Simulation summary

## Mg3Al2O6 [#166]
r2SCAN meta-GGA results
volume: 10.0 Å³ per atom

## Pt3In3Sn4 [Im-3m]
r2SCAN meta-GGA results
density: 10.68 g/cm³
energy above competing phases: 100 meV/atom
cohesive energy: 4.13 eV/atom
states at Fermi level: 0.30 per eV per atom

## KGdF4 [Pnma]
r2SCAN meta-GGA results
volume: 14.4 Å³ per atom

## InSe [Pnnm]
HSE06 hybrid DFT results
formation energy: -0.59 eV per atom
measured: InSe (phase not stated): formation enthalpy = -118 kJ/mol (powder, 298.15 K, uncertainty 13 kJ/mol, auxiliary data not documented, oxygen combustion calorimetry)

## Pd13Si2(2 1 2) slab [#2]
r2SCAN meta-GGA results
work function: 5.00 eV

## defect chalcopyrite CdAl2S4 [I-4]
a hybrid's calculation of manganese's light (HSE06 ΔSCF on r2SCAN+U's structure, scaled to measurement) results
energy of Mn²⁺'s emission: 2.11 eV

## Ti2O [#136], face: (0 0 1)
a learned potential, on slabs that it relaxed and DFT didn't results
mean surface energy of the equilibrium shape, from slabs that a learned potential relaxed and DFT didn't: 2.15 J/m²
share of the equilibrium shape on its main form of face, from slabs that a learned potential relaxed and DFT didn't: 51 %
flatness of the equilibrium shape, from slabs that a learned potential relaxed and DFT didn't: 1.07
elongation of the equilibrium shape, from slabs that a learned potential relaxed and DFT didn't: 1
sphericity of the equilibrium shape, from slabs that a learned potential relaxed and DFT didn't: 0.95
share of the equilibrium shape on {001}, from slabs that a learned potential relaxed and DFT didn't: 1 %

## Nb4O9(O2) [P1]
HSE06 hybrid DFT results
theoretical band gap: 3.59 eV

## Sn2O3 [R-3]
HSE06 hybrid DFT results
theoretical least direct gap: 3.50 eV

## α-SnS [Pnma]
r2SCAN meta-GGA results
formation energy: -0.48 eV per atom
measured: formation enthalpy = -100 kJ/mol (298 K)

## CdIn2GeN4 [#7]
r2SCAN meta-GGA results
theoretical least direct gap: 0.42 eV

## FeRuGa6 [Cmmm], (021) surface
r2SCAN meta-GGA results
adsorption energy of whole H2 in r2SCAN: -0.81 eV